First-principles data

crystal  space group  system  expt.  method  remark  result
RuCuAl4  R-3m  -  -  PBE  -  lattice constant a 4.121 Å; unit-cell parameter c 20.46 Å; D_calc 4.511 g/cm^3; mean nearest-neighbor separation 2.525 Å; minimum nearest-neighbour distance 2.519 Å
VSiC2  R3m  Fe substituting for V, 1 in 7  -  PBEsol  -  lattice constant a 3.080 Å; unit-cell parameter c 15.79 Å; avg. dopant–NN distance (4 neighbors) 1.939 Å; atomic volume change ΔΩ/Ω_0 -0.695 %
PbSeO3  -  two-dimensional crystal  -  HSEsol  -  calculated band gap 4.88 eV
ScAlO3 perovskite  -  As_O defect (site 1 of 2), 8.33% As  -  PBE0  -  calculated HOMO-LUMO energy gap ΔE_HL 0.000 eV
monoclinic Ge3Si11  Cm, #8  -  -  r2SCAN  -  lattice constant a 27.70 Å; cell length b 3.882 Å; unit-cell parameter c 5.485 Å
trigonal LaLuO3  P3m1, #156  -  LaLuO3 (perovskite, Pnma): optical gap 5.6 eV  revPBE  -  calculated band gap 4.15 eV
hexagonal ZrTi2  P-6m2, #187  (11-20) face, 11.7 Å film  -  PBEsol  -  N(E) within ~0.2 eV of E_F 1.463 states/eV per atom
WSSe  P-6m2  neutral W-on-S antisite, 24-atom cell  -  r2SCAN  -  cell spin magnetic moment 2 Bohr magnetons; maximum site-projected spin moment 1.476 Bohr magnetons
cubic ordered LiBr0.75Cl0.25  Pm-3m, #221  -  -  r2SCAN  -  bulk modulus 30 GPa
D022 CrNi3  -  (100) face, 5.2 Å film  -  PBEsol  not the ground state  N(E) within ~0.2 eV of E_F 1.505 states/eV per atom; spin polarization near the Fermi level 28.94 %; maximum site-projected spin moment 2.593 Bohr magnetons
orthorhombic TiTaSiGe  Pmmn, #59  -  -  PBE  -  atomic volume 15.9 Å³/atom
orthorhombic CuGaO2  Pna21, #33  (100) face, 5.3 Å film  -  r2SCAN  -  E_vac − E_VBM 4.67 eV
monoclinic Sr2Pd2In  C2/c, #15  -  -  BLYP  -  calculated band gap 0.00 eV
Ta2MoO8  -  two-dimensional crystal  -  r²SCAN+D3(BJ)  -  calculated band gap 2.25 eV
triclinic RbAgIn2Br8  P-1, #2  -  -  PBE+D3(BJ)  doubtful: it includes the strain energy of another functional's geometry  enthalpy of mixing ΔH_mix from the P21/c end members RbInBr4 and AgInBr4 4.693 meV per atom
trigonal In3P2Sb  P3m1, #156  -  -  PBEsol  -  lattice constant a 4.297 Å; unit-cell parameter c 10.59 Å; D_calc 5.181 g/cm^3; mean nearest-neighbor separation 2.585 Å; minimum nearest-neighbour distance 2.534 Å
Cu3Au-type ZnPt3  -  -  -  PET-OMat-S (machine-learned potential)  -  formation energy from the elements -0.33 eV/atom
RuIr  P4/mmm  (110) surface, 7.6 Å film  -  PBE  -  surface formation energy 3.29 J/m2
tetragonal Ga3Te4  I41/amd, #141  -  -  PBE  -  lattice constant a 8.369 Å; unit-cell parameter c 11.85 Å
BeCdSSe  R3m  -  -  PBE0@PBE  -  calculated band gap 3.61 eV
monoclinic ZrTiN2Cl2  P2/m, #10  -  -  PET-OMAD-S+D3(BJ) (machine-learned potential)  without LO-TO splitting  ω_max(Γ) 729 cm-1
tetragonal Fe2Co2NiPt3  I4mm, #107  -  -  PBEsol  -  atomic volume 12.6 Å³/atom
monoclinic BiSbS3  C2/m, #12  two-dimensional crystal, 1 layer  -  PBE+D3(BJ)  -  reciprocal of the direction-averaged inverse hole effective mass 0.602 mₑ
tetragonal GeFe2O4  I41/amd, #141  Al_Ge defect, 1 in 4  -  PBEsol  -  substitutional energy -3.58 eV
rhombohedral FePt2Ni2  R-3m, #166  -  -  MACE-MPA-0 (machine-learned potential)  -  atomic volume 13.4 Å³/atom
monoclinic VWO4  Pc, #7  -  -  PBEsol  -  N(E) within ~0.4 eV of E_F 0.387 states/eV per atom; spin polarization near the Fermi level 5.02 %; maximum site-projected spin moment 1.838 Bohr magnetons
A-type Lu2O3  P-3m1, #164  (0001) face, 17.3 Å film  -  PBE  -  mean nearest-neighbor separation 2.221 Å; distance between the top and bottom atomic planes of the slab 15.72 Å; minimum nearest-neighbour distance 2.143 Å
trigonal GaAs  P3m1, #156  -  GaAs (phase not stated): band gap 1.4 eV (direct, absorption edge)  PBE0@PBE  -  calculated largest gap near E_F 2.146 eV; calculated HOMO-LUMO energy gap ΔE_HL 2.146 eV
cubic perovskite SrSnO3  -  -  SrSnO3 (Pnma): band gap 3.93 eV  HSE06@PBE  -  calculated band gap 2.77 eV
SnO2  P3221  -  SnO2 (P42/mnm): volume 11.91 Å³/atom (diffraction)  optB88-vdW  -  atomic volume 16.0 Å³/atom
B19 TiAu  -  -  ordered moment 0.15 μB (orthorhombic Pmma, for Ti, neutron diffraction)  PBEsol  -  N(E) within ~0.2 eV of E_F 0.970 states/eV per atom; Fermi-surface average of v_F 3.200 10⁵ m/s; spin polarization near the Fermi level 8.34 %; maximum site-projected spin moment 0.395 Bohr magnetons
Ge2PbC3  -  In_Ge defect (4-fold site) in a sheet, under +1.2% of biaxial strain in its plane, 25% In  -  PBEsol  -  N(E) within ~0.4 eV of E_F 0.245 states/eV per atom